Simulation summary

HSE06 predicts that B-type dysprosium oxide (remark: 4f levels left out) has a theoretical bandgap of 5.6 eV. Experimentally, Dy2O3 (Ia-3) has a band gap of 4.9 eV (optical edge).

r²SCAN predicts that SmAc3Be4O10 (space group P1, triclinic) has a theoretical density of 7.97 g/cc and an energy above the convex hull of competing phases of 21 meV/atom.

r²SCAN gives Ba3Ni2 (space group P-6m2, hexagonal) a theoretical density of 4.56 g/cc, an E_coh per atom of 3.05 eV atom⁻¹ and a DOS at the Fermi level of 0.63 per eV per atom.

r²SCAN predicts that the (100) facet of TlAgGeTe3 (space group Cc, monoclinic) has a surface formation energy of 0.1 J m-2.

r²SCAN gives Hf24N23 (space group P31m) (wavelength: 633, thickness: 10) an average C_abs/V of a small sphere in water (λ = 400–700 nm) of 35.8 μm² per μm³, an average C_abs/V of a small sphere in water (λ = 700–1350 nm) of 3.4 μm² per μm³ and an avg. imaginary dielectric constant from band-to-band transitions (800–2500 nm) of 59.5.

GGA-PBEsol predicts that Hf3TiB4N2 (space group P-6m2, hexagonal) has a ΔHf of -1.4 eV atom⁻¹.

HSE06 with spin-orbit coupling where it matters, at 300 K gives YIn11N12 (space group Pmc2_1, orthorhombic) a m*_DOS,e (HSE06) of 0.12 m_0.

r²SCAN predicts that La2MgO4 (space group Pbcm, orthorhombic) has a magnetization M of 0.0 μ_B/atom.

r²SCAN gives beta1-Cu3Al a bulk elastic modulus of 152 GPa.

r²SCAN+rVV10 predicts that Cd3Zn5Br16 (space group C2, monoclinic) has a bulk elastic modulus of 13 GPa.

r²SCAN+rVV10 predicts that LiCaPtSb (space group F-43m) has an atomic volume of 19 Å³ per atom.

r²SCAN gives the (011) facet of ScTi7O12 (space group Pca2_1, orthorhombic) (remark: perhaps lowered by a distortion) a surface formation energy of 1.1 J m-2.

r²SCAN gives 9M-barium iridate a ratio of the second-largest to the largest principal plasma energy of 0.70, a solar absorptance of a flat surface of 74 %, a daylight transmittance at a film thickness of 10 nm of 86 %, a −ε′/ε″ (633 nm) of 0.00, a reflectivity at 633 nm of 22 % and an absolute reflectance anisotropy between polarizations at 633 nm of 15 points.

r²SCAN predicts that LiGa2AsS2 (space group I-4m2, tetragonal) has a ΔHf of -0.9 eV atom⁻¹.

Boltzmann equation in r²SCAN gives Cr2SiO5 (space group I4_1/amd, tetragonal) (temperature: 600) an average relative linewidth ⟨Γ/ω⟩ at 600 K from the r2SCAN phonon Boltzmann equation of 2.00 % and a coherence fraction κC/(κP + κC) at 600 K from r2SCAN BTE calculations of 6.91 %.

r²SCAN+rVV10 predicts that W2Se3S (space group P3m1, trigonal) has a magnetization M of 0.0 μ_B/atom.

r²SCAN+rVV10 gives calcium peroxide (CaO2) (space group P3_121, trigonal) a magnetization M of 0.0 μ_B/atom.

r²SCAN predicts that HP3-silicon disulfide has a theoretical density of 2.28 g/cc, an energy above the convex hull of competing phases of 22 meV/atom and an E_coh per atom of 4.26 eV atom⁻¹. Experiment gives SiS2 (Ibam) a cohesive energy of 4.21 eV per atom (heats of formation). Experiment gives SiS2 (orthorhombic, Ibam) a density of 2.04 g/cm³.

r²SCAN+rVV10 predicts that GaSbS (space group Pbam, orthorhombic) has a bulk elastic modulus of 23 GPa.

r²SCAN+U predicts that Ni3MnO4 (space group Pm-3m) has a ΔHf of -1.4 eV atom⁻¹.

r²SCAN+U predicts that the (211) facet of Ba2PtTiO6 (space group Fm-3m, cubic) (remark: may be polar) has a surface formation energy of 2.1 J m-2.

LDA predicts that the (11-22) facet of BaPdCu (space group P-6m2, hexagonal) has a surface formation energy of 0.8 J m-2.

r²SCAN+rVV10 gives Tl2SnTeS2 (space group Cmcm, orthorhombic) a theoretical density of 6.67 g/cc, an energy above the convex hull of competing phases of 24 meV/atom and an E_coh per atom of 3.23 eV atom⁻¹.

r²SCAN predicts that Zr5C3As2 (space group R-3m, rhombohedral) has a width of the hyperbolic energy window of 0.37 eV, a chroma in the L*a*b* color space of 3, a lightness L* of 74, a colour coordinate a* of -3, a b* value of 2 and a minimum plasma frequency over polarization directions of 1.91 eV.